{"compound": "platinum disulfide (PtS2)", "system": "sheet, +1.2% biaxial strain in its plane", "method": "HSE06@PBE", "theoretical lowest direct bandgap [eV]": 2.610}
{"compound": "Sn2S3Se", "system": "sheet", "method": "HSE06@PBE", "theoretical lowest direct bandgap [eV]": 1.891}
{"compound": "wurtzite AlN", "space_group": "P63mc", "method": "PW91", "theoretical lowest direct bandgap [eV]": 4.085, "measured": "band gap 6.2 eV (wurtzite, 298 K)"}
{"compound": "cubic titanium orthosilicate (TiSiO4)", "space_group": "No. 216", "system": "at 6 GPa", "method": "HSE06 hybrid DFT", "theoretical lowest direct bandgap [eV]": 6.494}
{"compound": "trigonal AlGa2Sb3", "space_group": "No. 156", "method": "HSE06@PBE", "theoretical lowest direct bandgap [eV]": 0.901}
{"compound": "monoclinic Al2Ag2Se3Te", "space_group": "No. 5", "method": "mBJ", "theoretical lowest direct bandgap [eV]": 2.057}
{"compound": "rhombohedral Mn2P2S3Se3", "space_group": "No. 146", "method": "HSE06 hybrid DFT", "theoretical lowest direct bandgap [eV]": 2.591, "maximum local spin moment [μB]": 4.475, "measured": "MnPS1.5Se1.5 (alloy, layered rhombohedral, MnPSe3 type, R-3): ordered moment 4.37 μB (for Mn, 15 K, neutron magnetic PDF)"}
{"compound": "orthorhombic AlGaInSb3", "space_group": "No. 44", "system": "-0.5% uniaxial strain along [001]", "method": "HSE06@PBE", "theoretical lowest direct bandgap [eV]": 0.875}